| Compound | Space group | Case | Method | Remark | Result | expt. |
|---|---|---|---|---|---|---|
| AuNi2Sn | Fm-3m | on the lattice of PdNi2Sn | PBE | - | net spin moment 0.00 μB/atom | - |
| sodium gold chloride (NaAuCl2) | #123 | - | LDA | - | volume 20.0 Å^3/atom | - |
| scandium gallium aluminum oxide (ScGa2AlO6) | #8 | +3% (001) biaxial strain | LDA | - | average in-plane stress (tensile positive) 9.684 GPa | - |
| ScBN2 | #156 | - | MACE-MPA-0 (machine-learned potential) | - | formation enthalpy -0.80 eV atom⁻¹ | - |
| InAs (indium(III) arsenide) | - | +2% [001] uniaxial strain, lateral dimensions fixed | PBEsol | - | average nearest-neighbor distance 2.654 Å; minimum first-shell distance around As 2.654 Å; longest center-to-vertex distance in the As coordination polyhedron 2.654 Å | - |
| magnesium cadmium selenide (MgCd3Se4) | #38 | +1.5% strain applied along the [100] axis | PBE | - | longest center-to-vertex distance in the Cd coordination polyhedron 2.692 Å; average lateral strain -0.523 % | - |
| NiAs-type nickel monotelluride | #194 | -0.5% (0001) biaxial strain | PW91 | - | volume 18.4 Å^3/atom | unstrained NiTe (P63/mmc): volume = 18.15 Å³/atom (diffraction) |
| SrGeTeS6 | #163 | - | r2SCAN | - | computed band gap 0.58 eV | - |
| In4Ga4S3Se5 | #156 | - | r2SCAN+D3(BJ) | doubtful: it includes the strain energy of another functional's geometry | formation enthalpy -0.69 eV atom⁻¹ | - |
| Hf2TaC3 | P-3m1 | - | PET-OMAD-S (machine-learned potential) | - | B0 255 GPa | - |
| Ni-Au-Zn compound Ni5AuZn6 | #47 | +1% (100) biaxial strain | PBE | - | volume 12.8 Å^3/atom | - |
| ScSb3Te6 | - | two-dimensional (2D) nanosheet | BLYP | doubtful | conduction band minimum below the vacuum level 4.03 eV | - |
| tantalum niobium nitride (TaNb2N3) | #8 | -0.8% (001) biaxial strain | r2SCAN | - | density of states N(E) averaged over approximately EF ± 0.2 eV 0.055 states/eV per atom; E_strained − E_unstrained 3.343 meV per atom; average in-plane stress (tensile positive) -5.948 GPa | - |
| CuGaO2 (copper(I) gallium oxide) | #160 | +2.4% (10-10) biaxial strain | LDA | - | c 15.71 Å; mass per unit volume 5.882 g/cm³; average nearest-neighbor distance 1.882 Å; minimum first-shell distance around Ga 1.836 Å; longest center-to-vertex distance in the Ga coordination polyhedron 1.951 Å; lattice strain perpendicular to the (10-10) planes -2.763 % | unstrained CuGaO2 (R-3m): density = 6.034 g/cm³ (X-ray) |
| barium cobalt molybdenum oxide (Ba2CoMoO6) | #225 | under 5 GPa pressure | SCAN | - | net spin moment 0.30 μB/atom | - |
| SrGeN2 | #129 | - | PBE | - | volume 14.4 Å^3/atom | - |